Calculated properties

Formula & Symmetry & System & Theory & Result & measured \\
\hline
NiPd$_{3}$Pt$_{4}$Si$_{8}$ & Pm, No. 6 & (001) in-plane biaxial strain of +3% & TPSS & DOS near E$_{F}$ (about ±0.4 eV) 0.307 states/eV per atom & - \\
PbSn$_{2}$Si & P3m1, No. 156 & - & PBE & average volume per atom 33.4 Å³/atom & - \\
alpha-quartz SiO2 & P3221 & -1% biaxial strain in the (0001) plane & PBE & static relative permittivity 4.6 & unstrained SiO2 (hexagonal, P3121): static permittivity 4.5 (at 1 MHz) \\
MnSb$_{2}$Se$_{4}$ & C2/m, No. 12 & AFM stacking of FM (001) layers & rVV10 & maximum spin magnetic moment on a single atom 4.177 μ_B; E − E$_{FM}$ (FM-initialized reference) -7.07 meV per Mn atom & - \\
ordered Si$_{2.5}$Ge$_{0.5}$N$_{4}$ & Pm, No. 6 & (100) in-plane biaxial strain of -0.8% & GFN1-xTB (tight binding) & hole eff. mass (directional harmonic avg.) 1.827 m0; E$_{strain}$ 1.520 meV atom⁻¹; direction-averaged in-plane stress σ$_{ip}$ (positive for tension) -2.668 GPa & - \\
Pt$_{2}$PdTe$_{3}$ & Cmc2$_{1}$, No. 36 & - & r²SCAN+rVV10 & DOS near E$_{F}$ (about ±0.4 eV) 0.511 states/eV per atom & - \\
ordered Ga$_{0.5}$Al$_{1.5}$O$_{3}$ & R$\bar{3}$, No. 148 & (0001) in-plane biaxial strain of -1% & GLLB-SC & calculated band gap E$_{g}$ 7.84 eV & Ga0.5Al1.5O3 (alloy, R-3c): band gap 7.88 eV (film, XPS energy-loss onset) \\
ordered Sn$_{0.375}$Si$_{0.125}$Ge$_{0.5}$ & P3m1, No. 156 & (11$\bar{2}$0) in-plane biaxial strain of -3.6% & PET-OMAD-S+D3(BJ) (machine-learned potential) & average volume per atom 24.9 Å³/atom & - \\
ordered PdNiSn$_{0.5}$Si$_{1.5}$ & Pm, No. 6 & - & PET-OMat-S (machine-learned potential) & E$_{form}$ -0.40 eV per atom & - \\
InBAsSb & P3m1 & - & PW91 & average volume per atom 24.2 Å³/atom & - \\
NbLiS$_{3}$ & R3c, No. 161 & (0001) in-plane biaxial strain of -4.5% & r²SCAN+D3(BJ)-ATM & calculated min. direct gap 1.057 eV & - \\
Al$_{2}$InP$_{3}$ & Cm, No. 8 & - & HSE06@PBE & calculated min. direct gap 2.568 eV & - \\